Q: What does DFT-PBEsol give for Ru2Ir9Co in P4/mmm (-2.4% biaxial strain in the (001) plane) (remark: doubtful)?
A: The largest atomic spin magnetic moment is 0.430 Bohr magnetons.

Q: What does DFT-r2SCAN give for CaCd5Se6 in C2/m?
A: The atomic volume is 23.6 A^3/atom.

Task: estimate the r2SCAN-L result for SnZrSe2Te2 in Cm.
Answer: electronic density of states near the Fermi level (within about 0.2 eV) 0.258 states/eV per atom

Q: What does DFT-PBEsol give for Pd3Ni3GeSi5 in P4mm?
A: The atomic volume is 12.9 A^3/atom.

Task: estimate the DFT-r2SCAN result for SnPtO4 in Cmmm (-0.75% biaxial strain in the (100) plane).
Answer: maximum first-shell bond length around platinum 2.004 Å and strain along the (100) plane normal 0.263 %

Task: estimate the DFT-PBEsol result for BaSrCu2S2F2 in P4mm.
Answer: me* 0.51 m_0

Q: What does PET-OMat-S (machine-learned potential) give for W2Zr3N5 in P-6m2?
A: The compression modulus is 271 GPa.

Task: estimate the r2SCAN+rVV10 result for Bi2GaSbTe6 in Pm.
Answer: electronic density of states near the Fermi level (within about 0.2 eV) 0.053 states/eV per atom

Q: What does DFT-r2SCAN give for K2AgCuTe2 in P-6m2?
A: The formation energy per atom is -0.71 eV per atom.

Task: estimate the DFT-r2SCAN result for BaAl2Ga2O7 in P6_3/m (at 4.5 GPa).
Answer: me* 0.39 m_0

Q: What does r2SCAN+rVV10 give for 3R-Nb2CS2 (+1.6% uniaxial strain along [11-20])?
A: The calculated VBM–CBM gap is 0.00 eV.
Experiment gives unstrained Nb2CS2 (MXene) a band gap of 0 eV (a metal, no gap).

Task: estimate the PET-MAD-S 1.6 (machine-learned potential) result for Ta4VWMn2 in P4/mmm (+3% biaxial strain in the (001) plane, other dimensions held).
Answer: energy relative to the unstrained structure 42.46 meV atom⁻¹ and average in-plane stress (tensile positive) 14.35 GPa

Task: estimate the DFT-HSE06 result for ordered LiBa0.5Sr0.25Ca0.25P in C2/m (-1.5% uniaxial strain along [100]).
Answer: calculated VBM–CBM gap 1.49 eV

Task: estimate the revPBE0 result for KBrCl6 in C2/m (+1.5% shear strain between [100] and [010]) (remark: doubtful: the step to a band edge, which was taken from another method's bands, may not hold here).
Answer: calculated VBM–CBM gap 4.12 eV

Task: estimate the DFT-HSE06 result for CsHgN3O6 in R3.
Answer: a-axis length 7.925 Å, c-axis length 9.641 Å, ρ_calc 4.480 g/cc, ⟨dNN⟩ 1.535 Å, shortest Cs–neighbor distance in the first coordination shell 3.239 Å and maximum first-shell bond length around cesium 3.381 Å
In experiments on CsHgN3O6 (R3), a = 7.83 Å (powder X-ray diffraction).

Q: What does DFT-HSE06 give for CeRu2BP in Cmcm?
A: The electronic density of states near the Fermi level (within about 0.2 eV) is 0.420 states/eV per atom.